zinc-blende ZnS (#216) by revPBE+D3 → static dielectric constant ε0 8.6 [experiment: static permittivity = 8.4 (cubic)]
rock-salt samarium(II) sulfide, 4f in valence by r2SCAN0 → B0 53 GPa [experiment: bulk modulus = 47.5 GPa (black (semiconducting), approximate)]
defect chalcopyrite cadmium indium telluride (#82), at the r2SCAN+rVV10 geometry by evGW0 → calculated band-gap energy 1.96 eV [experiment: band gap = 1.15 eV (293 K, indirect, unpolarized, optical absorption)]
2-manganese tetraphosphide (#2) by r2SCAN+D4 → heat of formation -0.39 eV atom⁻¹
t-zirconium(IV) oxide by DFT-r2SCAN → ε∞ 5.06 [experiment: electronic permittivity = 4.9 (tetragonal, orientation average)]
layered caesium antimony iodide by rev-vdW-DF2 → heat of formation -0.92 eV atom⁻¹
zinc-blende GaAs (F-43m) by HSEsol → heat of formation -0.45 eV atom⁻¹ [experiment: formation enthalpy = -17 kcal/mol (298 K)]
MAX-phase Ti₂GeC by B3LYP → elastic tensor component C33 285 GPa, elastic tensor component C44 110 GPa, elastic tensor component C66 94.0 GPa
fcc elemental rhodium by vdW-DF-cx → B0 292 GPa [experiment: bulk modulus = 270.4 GPa (300 K)]
A15 triniobium germanide (#223) by vdW-DF3-opt2 → heat of formation -0.29 eV atom⁻¹
orthorhombic YTiO₃ by HSE06+D3 → calculated band-gap energy 2.05 eV [experiment: band gap = 1.0 eV (perovskite, Mott insulator)]
rock-salt CrN (Fm-3m) by PET-OMATPES (a learned potential that was trained on r2SCAN), at its own relaxed structure and not DFT's → atomic volume 9.2 A^3/atom [experiment: volume = 8.92 Å³/atom (diffraction)]
pyrite-type manganese ditelluride by DFT-r2SCAN → atomic volume 28.0 A^3/atom [experiment: volume = 27.89 Å³/atom (diffraction)]
orthorhombic tetrapotassium hexaniobate (#33) by revPBE → heat of formation -2.46 eV atom⁻¹
α-beryllium dihydride by BLYP → isotropic shear modulus 21.0 GPa, polycrystalline elastic modulus E 45.8 GPa, isotropic Poisson ratio ν 0.0903, elastic tensor component C11 31.8 GPa, elastic tensor component C12 -2.7 GPa, elastic tensor component C13 0.3 GPa
KAg2PS4 (I-42m) by BEEF-vdW → atomic volume 24.0 A^3/atom [experiment: volume = 22.56 Å³/atom (diffraction)]
NdPt2 (Fd-3m) by DFT-r2SCAN → atomic volume 19.4 A^3/atom [experiment: volume = 18.98 Å³/atom (diffraction)]
layered LiCoO2 (R-3m) by PBE+U → isotropic shear modulus 87.5 GPa, polycrystalline elastic modulus E 219 GPa, isotropic Poisson ratio ν 0.252, elastic tensor component C11 355 GPa, elastic tensor component C12 95.6 GPa, elastic tensor component C13 60.9 GPa [experiment: shear modulus = 80 GPa (pulse-echo ultrasound), Young's modulus = 198 GPa (pulse-echo ultrasound), Poisson's ratio = 0.24 (pulse-echo ultrasound)]
L10 FePt (P4/mmm) by revPBE+D3 → spin moment at the Fe site 2.94 Bohr magnetons, spin moment at the Pt site 0.00 Bohr magnetons [experiment: ordered moment = 2.8 μB (for Fe, by neutron diffraction, on a bulk sample)]
alpha-manganous sulfate by DFT-HSE06 → calculated minimum direct energy gap 6.15 eV
monoclinic iron thiophosphate (#12) by optB88-vdW → spin moment at the Fe site 0.00 Bohr magnetons [experiment: ordered moment = 4.52 μB (monoclinic layered, single crystal, for Fe, 2 K, single-crystal neutron diffraction)]
orthorhombic tetraindium triselenide (#58) by B3LYP (remark: it relaxed far from the starting structure) → calculated minimum direct energy gap 1.40 eV [experiment: band gap = 0.64 eV (orthorhombic, direct)]
monoclinic lanthanum dititanate (#4) by B3LYP → static dielectric constant ε0 52.7 [experiment: static permittivity = 60 (perovskite layer, ceramic)]
Sr(N3)2 (Fddd) by HSE06+D3 → heat of formation -0.18 eV atom⁻¹ [experiment: formation enthalpy = 0.0105 eV/atom]